Experimentally, unstrained Ba2Sb2Zn (Ibam) has a volume of 35.37 Å³/atom (200 K, diffraction). When orthorhombic Ba$_{2}$Sb$_{2}$Zn (space group Ibam) (+0.5% biaxial strain in the (001) plane) is calculated with GGA-PBE, the volume per atom is 36 A^3/atom.
We ran GGA-PBE on rhombohedral Ba$_{2}$LaO$_{6}$Sb (space group R-3) (+2% biaxial strain in the (0001) plane) and found that its volume per atom is 17 A^3/atom.
In experiments on FeTi (Pm-3m), the volume is 13.18 Å³/atom (diffraction). When CsCl-type FeTi is calculated with GGA-PBEsol, the volume per atom is 12 A^3/atom.
We ran PET-OMat-S (machine-learned potential) on tetragonal O$_{6}$PbSrZr$_{2}$ (space group P4/mmm) and found that its volume per atom is 15 A^3/atom.
When cubic S$_{2}$Sn (space group Fd-3m) is calculated with PET-OMat-S+D3(BJ) (machine-learned potential), the volume per atom is 23 A^3/atom.
When rhombohedral ClLi$_{4}$P (space group R-3m) is calculated with GGA-PBEsol, the volume per atom is 18 A^3/atom.
We ran GFN1-xTB (tight binding) on trigonal ordered Sn$_{0.25}$Si$_{0.25}$Ge$_{0.5}$ (space group P31m) (-3% biaxial strain in the (0001) plane) and found that its volume per atom is 25 A^3/atom.
We ran r²SCAN on cubic Li$_{2}$RbSb (space group Fm-3m) and found that its volume per atom is 25 A^3/atom.
Experiment gives LaSi (Pnma) a volume of 25.16 Å³/atom (diffraction). When FeB-type LaSi (space group Pnma) is calculated with PET-OMat-S (machine-learned potential), the volume per atom is 26 A^3/atom.
We ran SevenNet-0 (machine-learned potential) on orthorhombic PdPtSi$_{2}$ (space group Pmc2$_{1}$) (-2% biaxial strain in the (001) plane) and found that its volume per atom is 15 A^3/atom.
We ran SevenNet-0 (machine-learned potential) on rhombohedral Cd$_{3}$In$_{2}$O$_{6}$ (space group R3m) and found that its volume per atom is 16 A^3/atom.
Experimentally, NbO2 (I41/a) at ambient pressure has a volume of 11.72 Å³/atom (diffraction). We ran LAK on cubic NbO$_{2}$ (space group Fm-3m) (at 6 GPa) and found that its volume per atom is 10 A^3/atom.
In experiments on unstrained Na3Sb (P63/mmc), the volume is 29.48 Å³/atom (diffraction). When hexagonal Na3Sb (space group P63/mmc) (+1.5% biaxial strain in the (0001) plane) is calculated with r²SCAN, the volume per atom is 30 A^3/atom.
We ran LDA on BiSbS3 (space group Immm) (at 2 GPa) (remark: doubtful: it relaxed to a cell whose proportions differ from the given one's by over 8%) and found that its volume per atom is 23 A^3/atom.
Measurements on unstrained O3Re (Pm-3m) find a volume of 13.02 Å³/atom (diffraction). When cubic O$_{3}$Re (+2% uniaxial strain along [001]) is calculated with MACE-MPA-0 (machine-learned potential), the volume per atom is 14 A^3/atom.
We ran PET-OMat-S (machine-learned potential) on hexagonal CNRuW (space group P-6m2) (at 12 GPa) and found that its volume per atom is 10 A^3/atom.
When ZrTi3O8 (space group P-4m2) (+2.4% biaxial strain in the (001) plane) is calculated with PET-MAD-S 1.6+D3(BJ) (machine-learned potential), the volume per atom is 12 A^3/atom.
When Hf3Ni2Si3 (Cmcm) is measured, the volume is 15.35 Å³/atom (diffraction). We ran PET-OMat-S (machine-learned potential) on orthorhombic Hf$_{3}$Ni$_{2}$Si$_{3}$ (space group Cmcm) and found that its volume per atom is 15 A^3/atom.
When rhombohedral BiFe$_{2}$O$_{6}$Ti (space group R3) is calculated with GGA-PBEsol, the volume per atom is 11 A^3/atom.
We ran GGA-PBE on trigonal BaCs$_{2}$HfS$_{4}$ (space group P-3m1) and found that its volume per atom is 31 A^3/atom.
When orthorhombic Cr$_{2}$P$_{4}$TaW (space group Amm2) (at 6 GPa) is calculated with rSCAN, the volume per atom is 13 A^3/atom.
When CuRh2S4 (Fd-3m) is measured, the volume is 16.76 Å³/atom (diffraction). We ran GGA-PBE on spinel CuRh2S4 (space group Fd-3m) (remark: doubtful) and found that its volume per atom is 17 A^3/atom.
We ran GGA-PBE on tetragonal CdMg$_{2}$O$_{4}$Zn (space group P4/mmm) (P4mm order with 57% unlike pairs) and found that its volume per atom is 11 A^3/atom.
In experiments on O3SrTi (Pm-3m) at ambient pressure, the volume is 11.91 Å³/atom (diffraction). We ran GGA-PBEsol on cubic O$_{3}$SrTi (at 6 GPa) and found that its volume per atom is 11 A^3/atom.